Calculated properties

At the HSE06@PBE level, the (0 1 0) surface of CdSb-type ZnSb (3.9-Å-thick slab) shows a conduction band minimum below the vacuum level of 3.5 eV.
At the DFT (PBE) level, LaAgO2 (R-3m, rhombohedral) shows a computed maximum gap around the Fermi energy of 2.897 eV and a computed energy gap between occupied and unoccupied states of 2.897 eV.
At the TPSS level, a Sr_{Th} center in ThSc3As4 (Pm-3m, cubic) (1-in-4 replacement) shows an electronic DOS in a window of about ±0.4 eV centered on the Fermi energy of 0.211 states/eV per atom.
At the DFT (PBEsol) level, the (0001) surface of Ag (R-3m) (14.6 Å film) shows an electronic DOS in a window of about ±0.2 eV centered on the Fermi energy of 0.305 states/eV per atom.
At the HSEsol level, antifluorite Li2Te shows a computed maximum gap around the Fermi energy of 3.094 eV and a computed energy gap between occupied and unoccupied states of 3.094 eV.
When MgCl2 (R-3m) is measured, the volume is 21.88 Å³/atom (diffraction). According to PBE+D3(BJ), chloromagnesite (MgCl2) has an average volume per atom of 22 Å3/atom.
According to DFT (PBEsol), AgAl (R-3m) has an electronic DOS in a window of about ±0.4 eV centered on the Fermi energy of 0.338 states/eV per atom.
According to DFT (PBEsol), NaLiGeTeO6 (R3, rhombohedral) (remark: doubtful) has a hole effective mass (harmonic mean over directions) of 4.631 m0.